DFT results

| Compound | Space group | System | Functional | Computed bandgap [eV] | lab value |
|---|---|---|---|---|---|
| ZnPbSe2 | P4mm, #99 | pressurized to 2 GPa | PBE | 0.00 | - |
| Co3Pd2Ni3 | Pm, #6 | - | PBEsol | 0.00 | - |
| MgHgS10 | C2/m | - | PBE0@PBE | 1.54 | - |
| FeMnNi | Fmm2, #42 | - | PBEsol | 0.00 | - |
| K2PtC2 | P-3m1, #164 | sheared by +1.8% between the [11-20] and [1-100] axes | HSE06@PBE | 1.65 | - |
| Hf3SiO8 | P-43m, #215 | in the unit cell of Hf3TiO8 | HSE06 | 5.79 | - |
| cuprite dicopper oxide | - | -1.2% isotropic strain within the (001) plane | PBEsol | 0.56 | unstrained Cu2O (cuprite, Pn-3m): band gap 2.17 eV |
| ordered Cs0.5Li1.5S | P-3m1, #164 | +1% isotropic strain within the (0001) plane | GW (G₀W₀@LDA) | 4.39 | - |
| rhombohedral antimony | R-3m, #166 | +2% isotropic strain within the (0001) plane | PBEsol+D3(BJ) | 0.00 | unstrained Sb (amorphous): band gap 0.1 eV |
| InAu3O2 | Pmma, #51 | uniaxial strain ε = +1.5% along [001] | PBEsol | 0.00 | - |
| LiCuO | Cmcm | - | HSE06 | 2.15 | - |
| Zn3S2Se | P3m1, #156 | +3.6% isotropic strain within the (0001) plane | GLLB-SC | 2.58 | - |
| LiOH | P4/nmm | -1.6% uniaxial strain along [110] | PBEsol+D3(BJ) | 4.26 | - |
| RuCuAl2 | Cmme | +1.5% shear strain between [010] and [001] | PBE | 0.00 | - |
| LiCdCoF6 | P-31c, #163 | FM state | PBEsol | 0.00 | - |
| gallium(III) nitride | P-6m2, #187 | - | GW (G₀W₀@PBEsol) | 2.43 | GaN (wurtzite, P63mc): band gap 3.5 eV (300 K) |